Calculated properties

GeSi2C2Sn (P3m1)
functional: SevenNet-0 (machine-learned potential)
bulk elastic modulus: 101 GPa

Sn3Ge2Si4C3 (Cm, no. 8)
functional: MACE-MPA-0 (machine-learned potential)
remark: doubtful: it relaxed to a cell whose proportions differ from the given one's by over 8%
bulk elastic modulus: 76 GPa

cubic perovskite strontium hafnate
functional: DFT (PBE)
bulk elastic modulus: 162 GPa

Ag3NbTe2S2 (Cmm2, no. 35)
functional: DFT (PBEsol)
bulk elastic modulus: 28 GPa

SiGe5C6 (P31m, no. 157)
functional: GFN1-xTB (tight binding)
bulk elastic modulus: 168 GPa

gallium aluminum selenide (GaAlSe3) (Cc, no. 9)
functional: MACE-MPA-0 (machine-learned potential)
bulk elastic modulus: 32 GPa

CdHgZn2S4 (Pm)
functional: DFT (PBEsol)
bulk elastic modulus: 67 GPa

TaNb intermetallic (Pm-3m, no. 221)
functional: MACE-MPA-0 (machine-learned potential)
bulk elastic modulus: 174 GPa

Cs2O6BrCl (Cm, no. 8)
functional: MACE-MPA-0 (machine-learned potential)
bulk elastic modulus: 12 GPa

Li3AlGa2O6 (C2/m)
functional: MACE-MPA-0 (machine-learned potential)
bulk elastic modulus: 138 GPa

Sn2Sc2Te5 (Cm)
functional: DFT (PBE)
bulk elastic modulus: 35 GPa

iron cobalt boride (FeCoB2) (Pmn2_1, no. 31)
functional: PET-OMat-S (machine-learned potential)
bulk elastic modulus: 275 GPa

LiCo2S2O2 (Cm, no. 8)
functional: PET-OMat-S (machine-learned potential)
bulk elastic modulus: 80 GPa

Ge3Si3N8 (P-6, no. 174)
functional: DFT (PBE)
bulk elastic modulus: 200 GPa

InGa3Se3S (P3m1, no. 156)
functional: PBE+D3(BJ)
bulk elastic modulus: 30 GPa

sodium lithium copper oxide (NaLi3Cu4O4) (Imm2, no. 44)
functional: MACE-MPA-0 (machine-learned potential)
bulk elastic modulus: 57 GPa

TaPb2SiGe4 (P-42m)
functional: DFT (PBE)
bulk elastic modulus: 51 GPa

3C-silicon carbide
functional: AM05
bulk elastic modulus: 221 GPa
experiment: bulk modulus 224 GPa (β (cubic))

Pt4GeSi3 (Pm)
functional: MACE-MPA-0 (machine-learned potential)
bulk elastic modulus: 182 GPa

Cd6ZnHg3Se2Te8 (C2, no. 5)
functional: SevenNet-0 (machine-learned potential)
bulk elastic modulus: 36 GPa

lutetium aluminum oxide (Lu3AlO6) (R-3, no. 148)
functional: r2SCAN meta-GGA
bulk elastic modulus: 177 GPa

zircon-type yttrium orthophosphate
functional: DFT (PBE)
bulk elastic modulus: 132 GPa
experiment: bulk modulus 149 GPa (zircon, 300 K, synchrotron powder XRD)

SnHfGe2O8 (P2, no. 3)
functional: SevenNet-l3i5 (machine-learned potential)
bulk elastic modulus: 192 GPa

CoNiCu2 (I-4m2)
functional: SevenNet-0 (machine-learned potential)
bulk elastic modulus: 167 GPa

In2TeSe (Pmn21)
functional: MACE-MPA-0 (machine-learned potential)
bulk elastic modulus: 19 GPa

Be6TeS5 (Cm, no. 8)
functional: PET-MAD-S 1.6 (machine-learned potential)
bulk elastic modulus: 91 GPa

Ce2PAs (R-3m, no. 166)
functional: MACE-MPA-0 (machine-learned potential)
bulk elastic modulus: 65 GPa

ScInO3 (R32)
functional: SevenNet-l3i5 (machine-learned potential)
bulk elastic modulus: 163 GPa

Cd4Te3Se (P-43m, no. 215)
functional: DFT (PBE)
bulk elastic modulus: 38 GPa

tin silicide (Sn5Si3) (P-43m, no. 215)
functional: DFT (PBE)
bulk elastic modulus: 49 GPa

PdIn4 intermetallic (Ccce, no. 68)
functional: MACE-MPA-0 (machine-learned potential)
bulk elastic modulus: 42 GPa

NiCuAl intermetallic (Imm2, no. 44)
functional: PET-OMat-S (machine-learned potential)
bulk elastic modulus: 148 GPa